Calculated properties

cubic Pd₂HfGa in Fm3̄m by PBE0 → magnetic moment 0.00 μB/atom
cubic MgNi₃C in Pm3̄m by DFT (r2SCAN) → spin moment of Ni 0.16 μB
tetragonal zircon bismuth vanadate in I4₁/amd by rev-vdW-DF2 → elastic constant C33 268 GPa, elastic constant C44 35.2 GPa, elastic constant C66 8.7 GPa
rhombohedral manganese bismuth telluride in R3̄m by BEEF-vdW → lattice constant a 4.396 Å, lattice constant c 42.844 Å [experiment: a = 4.324, c = 40.888 Å (295 K, X-ray powder diffraction)]
cubic europium(II,III) sulfide in I4̄3d by optB88-vdW → lattice constant a 8.559 Å [experiment: a = 8.537 Å (Th3P4 type)]
AlB2-type titanium diboride by PBE+D3 → bulk modulus 269 GPa [experiment: bulk modulus 244 GPa]
orthorhombic Cs₂ZnSn₃Se₈ in P2₁2₁2₁ by optB88-vdW → lattice constant a 7.887 Å, lattice constant b 12.600 Å, lattice constant c 18.580 Å [experiment: a = 7.815, b = 12.653, c = 18.375 Å (293 K, diffraction, on the paper's own axes)]
hexagonal MnPtGa in P63/mmc by r²SCAN+rVV10 → magnetic moment 1.35 μB/atom [experiment: net moment 1.1 μB/atom (saturated by a field of about 0.5 T along c, from 2 to 50 K, by magnetometry, on a single crystal)]
monoclinic cerium phosphate by rev-vdW-DF2 → volume 12.6 Å³/atom [experiment: volume 12.45 Å³/atom (diffraction)]
skutterudite LaRu₄P₁₂ by r²SCAN+D3 → magnetic moment 0.00 μB/atom
hexagonal terbium indate in P6₃cm, structure from r2SCAN relaxation by DD-RSH-CAM (remark: 4f levels left out) → theoretical band gap 4.68 eV
monoclinic potassium metasilicate in P2₁/c by vdW-DF2 → formation energy -2.55 eV/atom [experiment: K2SiO3 (phase not stated): formation enthalpy -1548.1 kJ/mol (single crystal, 298.15 K, HF solution calorimetry)]
tetragonal copper iron sulfide in I4̄2d by revPBE+D3 (remark: D3 may have made this false) → spin moment of Fe 2.78 μB [experiment: ordered moment 3.85 μB (chalcopyrite, tetragonal, for Fe, powder neutron diffraction)]
beta-potassium sulfate by DFT-PBEsol → elastic constant C33 52.6 GPa, elastic constant C44 9.2 GPa, elastic constant C66 18.4 GPa
rhombohedral silver orthoperiodate in R3̄c by RPBE → formation energy -0.04 eV/atom
hexagonal potassium nonahydridorhenate in P6̄2m by revTPSS → lattice constant a 9.531 Å, lattice constant c 5.529 Å [experiment: a = 9.585, c = 5.532 Å (powder, synchrotron X-ray diffraction)]
chalcopyrite copper gallium diselenide by BLYP → longitudinal speed of sound 4.13 km/s, transverse speed of sound 2.33 km/s, Debye temperature 264 K [experiment: Debye temperature 280 K (chalcopyrite)]
orthorhombic CsSmGeSe₄ in P2₁2₁2₁ by DFT-PBE → lattice constant a 6.878 Å, lattice constant b 7.184 Å, lattice constant c 18.820 Å [experiment: a = 6.707, b = 7.067, c = 18.334 Å (298 K, diffraction, on the paper's own axes)]
triclinic barium zinc pyrophosphate in P1̄ by PBE0 → electronic permittivity 2.71
hexagonal Laves phase LaOs₂ by RPBE → formation energy -0.04 eV/atom
rhombohedral cadmium chloride in R3̄m by vdW-DF2 → lattice constant a 3.991 Å, lattice constant c 17.788 Å [experiment: a = 3.846, c = 17.479 Å]
B2 GdRh by DFT-PBE → spin moment of Gd 6.97 μB
orthorhombic SmBiW₂O₉ in Pnma, structure from r2SCAN relaxation by HISS (remark: 4f levels left out) → theoretical band gap 4.99 eV
1T-ZrS2 in P-3m1 by PET-OMATPES (a learned potential that was trained on r²SCAN), at its own relaxed structure and not DFT's → formation energy -1.79 eV/atom [experiment: formation enthalpy -135.3 kcal/mol (298 K)]
orthorhombic LaAu in Pnma by HSE06, corrected for spin-orbit coupling → formation energy -0.87 eV/atom
cubic Ca₄Al₆WO₁₆ in I4̄3m by revTPSS → lattice constant a 9.414 Å [experiment: a = 9.29 Å (diffraction)]
monoclinic CaCuP₂O₇ in P2₁/c by r²SCAN0 → lattice constant a 5.198 Å, lattice constant b 8.018 Å, lattice constant c 13.226 Å, cell angle β 111.51 degrees
clathrate-I Ba₄Au₃Ge₂₀ by PBE+D3 → volume 23.5 Å³/atom [experiment: volume 23.32 Å³/atom (diffraction)]
tungsten by optB86b-vdW → isotropic shear modulus 153 GPa, isotropic Young's modulus 396 GPa, isotropic Poisson's ratio 0.293, elastic constant C11 536 GPa, elastic constant C12 210 GPa, elastic constant C13 210 GPa [experiment: shear modulus 150 GPa, Young's modulus 407 GPa (wire), Poisson's ratio 0.27 (polycrystal, 298 K, typical value, isotropic), C11 517 GPa (bcc, single crystal), C12 199 GPa (single crystal, 298 K)]
rock-salt RbF in Fm-3m, on the r2SCAN structure by DD-r²SCANH with spin-orbit coupling → theoretical least direct gap 11.30 eV [experiment: band gap 10.3 eV (NaCl structure)]
pseudowollastonite-type strontium metasilicate by r²SCAN+D4 → lattice constant a 12.301 Å, lattice constant b 7.126 Å, lattice constant c 10.874 Å, cell angle β 111.57 degrees [experiment: a = 12.305, b = 7.129, c = 10.861 Å (single crystal, single-crystal diffraction, on the paper's own axes)]
orthorhombic barium manganese fluoride in Cmc2₁ by revTPSS → isotropic shear modulus 21.4 GPa, isotropic Young's modulus 56.6 GPa, isotropic Poisson's ratio 0.322, elastic constant C11 129 GPa, elastic constant C12 36.7 GPa, elastic constant C13 54.9 GPa